1. PbMgO2 in Amm2, orthorhombic, ε_biax = -1% in the (010) plane: PET-OMAD-S (machine-learned potential) cell volume per atom 14.0 Å3/atom
2. Sn4CuAu3 in P-3m1, trigonal, uniaxial [1-100] strain of +1.6%: DFT (PBEsol) unit-cell edge length a 4.319 Å, cell parameter along the c axis 10.81 Å, mass density 10.89 g/cm^3, mean distance to the closest neighbouring atom 2.720 Å, distance from copper to the closest atom in its first coordination shell 2.585 Å, maximum distance from Cu to its first-shell neighbors 2.761 Å
3. ordered Pb3ZnS1.5Se2.5 in Pm, monoclinic: PET-OMAD-S (machine-learned potential) GH 18.89 GPa, Young's modulus (Voigt–Reuss–Hill average) 49.55 GPa, polycrystalline Poisson's ratio ν (Hill average) 0.312, polycrystalline longitudinal elastic wave velocity vl 3.072 km/s, aggregate shear-wave velocity VS 1.606 km/s, Debye temperature ΘD from the average sound velocity 179.6 K
4. Na3ScF6 in P21/c, -2% biaxial strain in the (001) plane: DFT (PBEsol) unit-cell edge length a 5.461 Å, unit cell dimension b 5.696 Å, cell parameter along the c axis 9.856 Å, mass density 2.951 g/cm^3, mean distance to the closest neighbouring atom 2.078 Å, distance from scandium to the closest atom in its first coordination shell 1.997 Å [expt.: Na3ScF6 (P21/c): a = 5.595 Å (single crystal, single-crystal X-ray diffraction, on the paper's own axes); unstrained Na3ScF6 (β, P21/c): density 2.87 g/cm³ (X-ray density, X-ray diffraction)]